At the HSE06 hybrid DFT level, MnCoLiAu6 [Cm] (remark: doubtful: it includes the strain energy of another functional's geometry) shows a heat of formation of -0.24 eV per atom.
According to MS2, HfZrSi2O8 [Pm] (at the lattice parameters of HfZrTi2O8) (remark: doubtful) has a conduction-band effective mass of 2.25 m₀.
At the HSE06 hybrid DFT level, B7N3As2Sb2 [R3m] (remark: doubtful: it includes the strain energy of another functional's geometry) shows a heat of formation of 0.45 eV per atom.
At the DFT (PBEsol) level, ordered Al0.875In0.125As [P-3m1] (at the lattice parameters of Al7InP8) shows a R at 589 nm of 56.59 %, a n at 589 nm of 5.254, a 589 nm extinction coefficient of 3.049, a n at 193 nm of 0.959 and a 193 nm extinction coefficient of 3.057.
At the DFT-LDA level, Cd6TiO8 [Fm-3m] (remark: doubtful: it includes the strain energy of another functional's geometry) shows a heat of formation of -1.61 eV per atom.
At the r2SCAN meta-GGA level, HfWNbC3 [P3m1] shows a mass per unit volume of 12.06 g/cm³, an avg. NN distance rNN of 2.226 Å, a unit-cell edge length a of 3.177 Å, a lattice parameter c of 7.740 Å and a mean distance between the hafnium site and the 6 closest atoms of 2.281 Å.
According to GW (G0W0@HSE06), Kr [P63/mmc] has a calculated band gap Eg of 11.81 eV. Experimentally, Kr (Fm-3m) has a band gap of 11.6 eV (exciton series limit in absorption and reflection).
According to DFT (PBEsol), CoPtPdNi5 [P4/mmm] (uniaxial strain ε = -0.5% along [110]) has a calculated band gap Eg of 0.00 eV.
At the HSE06 hybrid DFT level, BaAl2O4 [P6322] (-1.2% biaxial strain in the (0001) plane) shows a calculated band gap Eg of 5.72 eV. As measured, unstrained BaAl2O4 (P63) has a band gap of 5.8 eV (approximate).
At the r2SCAN meta-GGA level, Ru3Co2Rh3 [Pmm2] (at 7.5 GPa) shows a net magnetic moment μ of 0.54 μB per atom.
At the r2SCAN meta-GGA level, NiSn4 [P3121] (on the lattice of IrSn4) shows a compression modulus of 60 GPa.
At the TASK level, ZnBr3 [C2] shows a hole effective mass (harmonic mean over directions) of 2.143 m₀.